First-principles data

compound; space group; case; theory; remark; result; measured
beta-tin elemental silicon; -; -; WC; -; V/N 15 Å³ per atom; Si (Fd-3m): volume 20.02 Å³/atom (298 K, diffraction)
Zr2TaC; P63/mmc; -; SevenNet-0 (machine-learned potential); -; lowest q = 0 optical phonon frequency ν_opt (minus sign if imaginary) 13.35 cm^-1; -
hexagonal FeZnO2; P-6m2; constrained to the MnZnO2 lattice; DFT (LDA); -; net magnetic moment μ 1.0 μB per atom; -
rock-salt indium mononitride; -; -; LAK; without LO-TO splitting; highest optical phonon frequency at Γ 254 cm^-1; InN (F-43m): highest zone-centre phonon 457 cm⁻¹ (film, Raman scattering)
hexagonal VNbC2; P-6m2; -; DFT-PBEsol; -; "D_calc 5.942 g/cm³; avg. NN distance r_NN 2.063 Å; lattice parameter a 3.573 Å; unit-cell edge length c 4.243 Å; mean V-site bond distance (CN = 5) 2.086 Å"; -
zircon thorium orthogermanate; -; -2% [100] uniaxial strain; DFT-r2SCAN; -; "E_strained − E_unstrained 4.758 meV atom⁻¹; longitudinal stress in uniaxial tension (+) or compression (−) -5.379 GPa"; -
tetragonal PbTi2SiO6; P4mm; -; DFT-r2SCAN; -; "D_calc 5.236 g/cm³; avg. NN distance r_NN 1.909 Å; lattice parameter a 5.253 Å"; -
rhombohedral SrFe2HfO6; R3; +3% biaxial strain parallel to (0001), zero out-of-plane strain; DFT-PBE; -; "directional harmonic mean hole mass ⟨1/m_h*⟩⁻¹ 2.477 m_e; maximum spin magnetic moment on a single atom 3.770 μ_B; E_strained − E_unstrained 20.52 meV atom⁻¹; average in-plane normal stress (+ tensile, − compressive) 8.676 GPa"; -